First-principles data

At the HSE level, KNaTa2O6 (space group Fm-3m, No. 225) (ε_biax = -1.5% in the (001) plane) shows a crystallographic density D_x of 7.100 g/cc, an average nearest-neighbour interatomic distance of 2.123 angstrom, a shortest bond length from Ta to its first coordination sphere of 1.953 angstrom, a first-shell Ta bond distance (max.) of 1.993 angstrom and a perpendicular strain ε_⊥ along the (001) normal of 0.544 %.
At the r²SCAN level, BaZn2Si (space group R-3m, No. 166) shows a crystallographic density D_x of 5.225 g/cc, an average nearest-neighbour interatomic distance of 2.761 angstrom, a cell parameter a of 4.271 angstrom, a lattice constant c of 17.88 angstrom and a mean distance d_avg of the 6 nearest atoms from the Zn site of 2.690 angstrom.
Experimentally, KAuF4 (I4/mcm) has a density of 5.07 g/cm³ (KBrF4 type, powder, X-ray density) and a = 5.99, c = 11.38 Å (powder diffraction). At the HSE level, KAuF4 (space group I4/mcm) shows a crystallographic density D_x of 4.817 g/cc, an average nearest-neighbour interatomic distance of 2.061 angstrom, a cell parameter a of 6.131 angstrom, a lattice constant c of 11.45 angstrom and a mean distance d_avg of the 8 nearest atoms from the K site of 2.762 angstrom.
According to r²SCAN, ZnLu2O4 (space group Fd-3m, No. 227) has a crystallographic density D_x of 8.479 g/cc, an average nearest-neighbour interatomic distance of 2.108 angstrom, a cell parameter a of 9.089 angstrom and a mean distance d_avg of the 4 nearest atoms from the Zn site of 2.064 angstrom.
According to r²SCAN, AgPdO2 (space group Pmmm) has a crystallographic density D_x of 7.495 g/cc, an average nearest-neighbour interatomic distance of 2.049 angstrom, a cell parameter a of 3.001 angstrom, a b-axis lattice constant of 3.351 angstrom and a lattice constant c of 5.426 angstrom.
According to r²SCAN, RuCo8 (space group I4/mmm, No. 139) has a crystallographic density D_x of 9.337 g/cc, an average nearest-neighbour interatomic distance of 2.460 angstrom, a cell parameter a of 7.551 angstrom, a lattice constant c of 3.571 angstrom and a mean distance d_avg of the 12 nearest atoms from the Co site of 2.516 angstrom.
According to r²SCAN, CaPtGa (space group P63/mmc, No. 194) has a crystallographic density D_x of 7.973 g/cc, an average nearest-neighbour interatomic distance of 2.720 angstrom, a cell parameter a of 4.318 angstrom, a lattice constant c of 7.866 angstrom and a mean distance d_avg of the 12 nearest atoms from the Ca site of 3.175 angstrom.
At the r²SCAN level, Sc2RuIr (space group P4/mmm, No. 123) shows a crystallographic density D_x of 9.711 g/cc, an average nearest-neighbour interatomic distance of 2.763 angstrom, a cell parameter a of 3.195 angstrom, a lattice constant c of 6.420 angstrom and a mean distance d_avg of the 8 nearest atoms from the Ir site of 2.788 angstrom.
At the GGA-PBEsol level, BaSrO4 (space group Amm2) shows a crystallographic density D_x of 4.263 g/cc, an average nearest-neighbour interatomic distance of 1.826 angstrom, an average nearest-neighbor distance around Sr (CN = 8) of 2.591 angstrom and an average nearest-neighbor distance around Ba (CN = 8) of 2.620 angstrom.
At the HSE level, K2CaCdBiSb (space group I212121) shows a crystallographic density D_x of 4.325 g/cc, an average nearest-neighbour interatomic distance of 3.284 angstrom, a cell parameter a of 7.116 angstrom, a b-axis lattice constant of 7.120 angstrom, a lattice constant c of 17.02 angstrom and an average nearest-neighbor distance around Sb (CN = 4) of 3.068 angstrom.
According to r²SCAN, La3Y2LuSb3P3 (space group Cm) has a crystallographic density D_x of 5.982 g/cc, an average nearest-neighbour interatomic distance of 2.964 angstrom, a cell parameter a of 7.444 angstrom, a b-axis lattice constant of 12.89 angstrom, a lattice constant c of 7.522 angstrom and a cell angle beta (conventional cell) of 109.3 deg.
According to r²SCAN, YScC (space group P2/m, No. 10) has a crystallographic density D_x of 3.946 g/cc, an average nearest-neighbour interatomic distance of 2.347 angstrom, an average nearest-neighbor distance around Y (CN = 3) of 2.465 angstrom and an average nearest-neighbor distance around Sc (CN = 3) of 2.307 angstrom.